DFT results

Task: estimate the MACE-MPA-0 (machine-learned potential) result for Si3Sn (P-4m2) ((001) biaxial strain, ε = -1.6%).
Answer: cell volume per atom 23.6 Å3/atom

Task: estimate the r2SCAN+rVV10 result for B3N2Sb (P-6m2).
Answer: cell volume per atom 14.3 Å3/atom

Q: What does r²SCAN give for a sheet of TiSSe (uniaxially strained in-plane by -1.5%, normal to a shortest lattice vector)?
A: The work function φ is 5.48 eV.

In the lab, ZnTe (F-43m) shows a bulk modulus of 50.9 GPa.
Q: What does MACE-MPA-0 (machine-learned potential) give for wurtzite zinc telluride?
A: The bulk modulus B is 47 GPa.

Task: estimate the MS2 result for LiNiAl2 (Fm-3m) (under 4 GPa pressure).
Answer: electronic DOS in a window of about ±0.2 eV centered on the Fermi energy 0.241 states/eV per atom and mean Fermi speed 9.473 10⁵ m/s

Q: What does PBE give for SnWO5 (Pm)?
A: The a-axis lattice constant is 3.824 Å, the unit cell dimension b is 3.794 Å, the c-axis lattice parameter is 6.827 Å, the density ρ is 6.485 g cm⁻³, the avg. NN distance rNN is 1.900 Å and the conventional unit cell angle β is 98.51 degrees.

Q: What does r²SCAN give for NbAg (P4/nmm)?
A: The density ρ is 9.411 g cm⁻³, the avg. NN distance rNN is 2.827 Å, the a-axis lattice constant is 3.358 Å, the c-axis lattice parameter is 12.57 Å and the mean distance between the Ag site and its first-shell neighbors is 2.958 Å.

Q: What does r²SCAN give for Cd3HgZnS5 (Cm)?
A: The cell volume per atom is 24.2 Å3/atom.

Task: estimate the r²SCAN result for aluminum monoxycarbide (Al2CO) (P-6m2).
Answer: cell volume per atom 10.4 Å3/atom

Q: What does PBE give for MgCu3O4 (P-43m) (at 12 GPa) (remark: doubtful)?
A: The electronic DOS in a window of about ±0.2 eV centered on the Fermi energy is 0.841 states/eV per atom and the spin polarisation near the Fermi level is -29.74 %.

In the lab, AuSn2 (Pbca) shows a volume of 23.88 Å³/atom (diffraction).
Q: What does PBE give for AuSn2 (Fm-3m)?
A: The cell volume per atom is 26.4 Å3/atom.

Task: estimate the HSE06@PBE result for Mg3SSeTe (P3m1).
Answer: calculated VBM–CBM gap 2.31 eV

Q: What does PBE+U give for Cu2GaAlO4 (P-3m1)?
A: The calculated smallest direct gap is 2.694 eV.

Q: What does PET-OMAD-S (machine-learned potential) give for CuPb2Sn2 (Ccc2)?
A: The cell volume per atom is 25.1 Å3/atom.

Q: What does EAM (force field) give for Mo12Pt2AgAl (P2/m) (remark: without LO-TO splitting)?
A: The ω_max(Γ) is 332 cm^-1.

Task: estimate the WC result for orthorhombic NiGe (Pnma) (-2% biaxial strain in the (010) plane).
Answer: electronic DOS in a window of about ±0.2 eV centered on the Fermi energy 0.306 states/eV per atom

In experiments on unstrained Fe0.5Ni0.5 (alloy, Fm-3m), the ordered moment is 2.6 μB (for Fe, neutron diffraction and magnetometry).
Q: What does PBEsol give for L10 NiFe (under uniaxial strain of +0.5% in the [100] direction)?
A: The electronic DOS in a window of about ±0.2 eV centered on the Fermi energy is 0.645 states/eV per atom, the mean Fermi speed is 4.549 10⁵ m/s, the spin polarisation near the Fermi level is -32.68 % and the maximum local spin moment is 2.542 Bohr magnetons.

Q: What does PET-MAD-S 1.6 (machine-learned potential) give for CdZn2S3 (P3m1) ((0001) biaxial strain, ε = +1.2%)?
A: The cell volume per atom is 21.7 Å3/atom.

Q: What does r²SCAN give for Ta2MoC3 (C2/m) (+0.75% uniaxial strain along [001])?
A: The cell volume per atom is 11.0 Å3/atom.

Q: What does PET-OMat-S (machine-learned potential) give for CrFeCoCd (F-43m)?
A: The cell volume per atom is 14.6 Å3/atom.

Task: estimate the r²SCAN result for MgZnNI (R3m).
Answer: formation energy from the elements -0.39 eV atom⁻¹

Experiment gives Ba2ScTaO6 (Fm-3m) a band gap of 4.66 eV (powder, diffuse reflectance).
Task: estimate the r2SCAN0 result for Ba2ScTaO6 (P4/mmm).
Answer: calculated VBM–CBM gap 3.27 eV

Task: estimate the LDA result for TaSbI (P3m1).
Answer: electronic DOS in a window of about ±0.2 eV centered on the Fermi energy 0.733 states/eV per atom and mean Fermi speed 4.119 10⁵ m/s

Task: estimate the revPBE+D3(BJ) result for InAl3N4 (P3m1).
Answer: calculated smallest direct gap 1.392 eV